Simulation summary

Compound & Symmetry & Case & experimental value & Method & Remark & Result \\
\hline
defect chalcopyrite In$_2$ZnSe$_4$ & - & - & band gap 1.82 eV (defect chalcopyrite, photoelectric) & PBEsol & - & calculated E$_g$ 0.93 eV \\
SnMgN$_2$ & P3m1 & biaxial ε$_∥$ = -3%, (0001) plane & unstrained SnMgN2 (alloy, Fm-3m): band gap 2.3 eV & WC & - & calculated E$_g$ 0.00 eV \\
Zr2WHfSi4 & Pm & - & - & PBEsol & doubtful: it includes the strain energy of another functional's geometry & E$_f$ -0.70 eV/atom \\
SnNbSSe$_3$ & - & nanosheet, keeping the VSnSSe$_3$ lattice & - & PBE & - & WF 5.21 eV \\
SnGa$_3$ & Cm & - & - & r²SCAN & - & volume per atom 22.1 Å^3/atom \\
CuCoW & P3$_1$12 & - & - & EAM (force field) & - & volume per atom 13.1 Å^3/atom \\
PtZrS$_4$ & P2/m & biaxial ε$_∥$ = -4.5%, (100) plane & - & LAK & - & effective mass of electrons 0.60 mₑ \\
SnCu$_2$Ag & Fm$\bar{3}$m & - & - & PBE & - & incompressibility 95 GPa \\
WPCl & - & nanosheet & - & PET-OMAD-S (machine-learned potential) & without LO-TO splitting & highest-frequency Γ mode without LO–TO splitting 386 cm^-1 \\
PbMgO$_3$ & Pm$\bar{3}$m & - & - & PBEsol & doubtful & density of electronic states g(E) within roughly 0.2 eV on either side of the Fermi level 0.066 states/eV per atom \\
ordered GaTe$_{0.5}$Se$_{0.5}$ & P6$_3$mc & biaxial ε$_∥$ = -3%, (0001) plane & - & PBE+D3(BJ) & - & volume per atom 26.0 Å^3/atom \\
GaN & - & sheet & - & PBE & - & mean nearest-neighbour distance 1.854 Å; thickness between the outermost atoms 0.000 Å; a-axis length 3.211 Å; average of the 3 shortest interatomic distances from the Ga site 1.854 Å \\
In3P2As & P3m1 & - & - & PET-MAD-S 1.6 (machine-learned potential) & - & volume per atom 26.6 Å^3/atom \\
ordered Si$_{0.5}$Ge$_{0.5}$ & R$\bar{3}$m & - & Si0.5Ge0.5 (diamond-type random alloy, Fd-3m): highest zone-centre phonon 490 cm⁻¹ (film, 300 K, Raman scattering) & SevenNet-l3i5 (machine-learned potential) & without LO-TO splitting & highest-frequency Γ mode without LO–TO splitting 454 cm^-1 \\
Lu$_2$Ge$_2$O$_5$ & P$\bar{3}$m1 & at p = 8 GPa & - & PBEsol & - & orientationally averaged effective hole mass (harmonic average) 1.391 mₑ \\
ordered CdS$_{0.5}$Se$_{0.5}$ & - & nanosheet & - & HSE06 & - & calculated E$_g$ 1.03 eV \\
defect chalcopyrite Ga$_2$CdS$_4$ & - & - & - & AM05 & - & incompressibility 38 GPa \\
NaAs & P4/mmm & - & NaAs (P212121): formation enthalpy -96.2 kJ/mol (single crystal, 298.15 K) & SCAN & - & E$_f$ -0.34 eV/atom \\
Bi3AsSeSTe4 & - & sheet, on the lattice of Bi3SbSeSTe4 & - & PBE+D3 & doubtful & ionization potential (IP) 5.33 eV \\
TlBPAs & R3m & keeping the InBPAs lattice & - & MACE-MPA-0 (machine-learned potential) & without LO-TO splitting & highest-frequency Γ mode without LO–TO splitting 521 cm^-1 \\
Hg$_4$PbS$_5$ & Imm2 & biaxial ε$_∥$ = +2%, (100) plane & - & LDA & - & effective mass of electrons 0.41 mₑ \\
SrSbSe$_2$Cl & - & nanosheet & - & PBEsol & doubtful: the gap is so narrow that the bands may be inverted & effective mass of electrons 0.08 mₑ \\
AlBNSb & Pmm2 & - & - & PBE+D3(BJ) & - & density of electronic states g(E) within roughly 0.2 eV on either side of the Fermi level 0.244 states/eV per atom \\
Hg$_4$Ni & Im$\bar{3}$m & at p = 1.5 GPa & - & r²SCAN & without LO-TO splitting & highest-frequency Γ mode without LO–TO splitting 220 cm^-1 \\
TaOsHgZn & P4mm & at 8 GPa & - & PBEsol & - & a-axis length 3.227 Å; c lattice constant 6.019 Å; mass density 16.88 g/cm3; mean nearest-neighbour distance 2.593 Å; average of the 9 shortest interatomic distances from the Ta site 2.759 Å \\
gamma-Ca2SiO4 & Pnma & -4.5% biaxial strain in the (001) plane, other dimensions held & - & rigid-ion Morse (force field) & - & ΔE vs. the undeformed cell 39.31 meV atom⁻¹; average of the two in-plane principal stresses (tension taken as positive) -11.35 GPa \\
ordered Ge$_{0.5}$Si$_{0.5}$O$_2$ & Cmmm & -2% strain applied along the [100] axis & - & rigid-ion Morse (force field) & - & ΔE vs. the undeformed cell 4.024 meV atom⁻¹; tension-positive uniaxial stress -7.476 GPa \\
FePbCaSrO$_6$ & F$\bar{4}$3m & - & - & PET-OMat-S (machine-learned potential) & - & volume per atom 13.4 Å^3/atom \\
TiS & P63/mmc & +2.25% biaxial strain in the (0001) plane & unstrained TiS (P63/mmc): volume 15.18 Å³/atom (diffraction) & r²SCAN & - & volume per atom 15.2 Å^3/atom \\
W2Se3Te & P3m1 & +1% biaxial strain in the (0001) plane & - & rev-vdW-DF2 & - & (0001) out-of-plane strain -0.467 % \\
ordered CoGe$_{0.5}$Si$_{0.5}$ & P2$_1$ & -0.5% strain applied along the [001] axis & - & PBE & - & a-axis length 6.406 Å; unit cell dimension b 4.536 Å; c lattice constant 6.401 Å; mass density 7.806 g/cm3; mean nearest-neighbour distance 2.334 Å; shortest bond length from Co to its first coordination sphere 2.289 Å \\
ordered Sc$_{0.5}$In$_{0.375}$Ga$_{0.125}$N & Pm & - & - & mBJ & - & calculated E$_g$ 2.16 eV \\